Computed values

Within r²SCAN+U and HSE06, hexagonal perovskite RbNiCl<sub>3</sub> is found to have a position of the strongest infrared absorption band of 194 cm-1, an I<sub>IR</sub> of the strongest band of 214 km/mol, a total infrared intensity of 509 km/mol and a highest infrared-active longitudinal optical mode frequency of 281 cm-1.

spinel HgAl<sub>2</sub>S<sub>4</sub> was studied in r²SCAN, where its cell volume per atom equals 19.6 A^3/atom. Experimentally, HgAl2S4 (I-4) has a volume of 22.07 Å³/atom (diffraction).

Within r²SCAN, Zr2NiP2 (P63/mmc) is found to have a plasma energy ħω_p of 2.4 eV, an rms Fermi velocity √⟨v_F²⟩ of 0.48 ×10⁶ m/s, a logarithmic average phonon frequency ω<sub>log</sub> of 21 meV, a ħω̄_2 of 25 meV, a product λ⟨ω²⟩ of electron-phonon coupling strength and mean-square phonon energy of 93 meV² and a phonon energy ħω where cumulative λ(ω) reaches λ/2 of 20 meV.

ordered Cd<sub>0.25</sub>Zn<sub>0.75</sub>Se (#215) was studied in r²SCAN+SOC, where its intrinsic carrier concentration n<sub>i</sub> at T = 900 K equals 3e+15 cm⁻³.

Li<sub>2</sub>MnSiO<sub>4</sub> (#31) was studied in r²SCAN+U and HSE06, where its highest electromechanical coupling k² in the thickness-shear mode equals 11.7 %, its max. e31,f (clamped film) equals 0.98 C/m² and its maximum thin-film energy harvesting figure of merit equals 14.0 GPa.

Within r²SCAN, SrGd<sub>2</sub>O<sub>4</sub> (#62) (absolute temperature 300 K) is found to have a median speed of the phonons responsible for heat conduction along the easiest heat-flow direction of 1.9 km s⁻¹ and a median lifetime of phonons carrying heat along the best-conducting direction of 3.9 ps.

Within r²SCAN, Cu<sub>3</sub>In<sub>3</sub>O<sub>8</sub> (#14) (absolute temperature 300 K) is found to have an upper cut-off frequency enclosing 50% of the integrated spectral thermal conductivity κ(ω) for 100 nm grains of 69 cm-1 and an upper cut-off frequency enclosing 90% of the integrated spectral thermal conductivity κ(ω) for 100 nm grains of 178 cm-1.

Positive charge carriers (holes) in pyrostilpnite Ag<sub>3</sub>SbS<sub>3</sub> was studied in r²SCAN+SOC, where its Seebeck coefficient (1e+18 cm⁻³ doping, 900 K) equals 760 μV K⁻¹, its Seebeck coefficient (1e+19 cm⁻³ doping, 900 K) equals 562 μV K⁻¹, its Seebeck coefficient (1e+20 cm⁻³ doping, 900 K) equals 364 μV K⁻¹ and its Seebeck coefficient (1e+21 cm⁻³ doping, 900 K) equals 169 μV K⁻¹.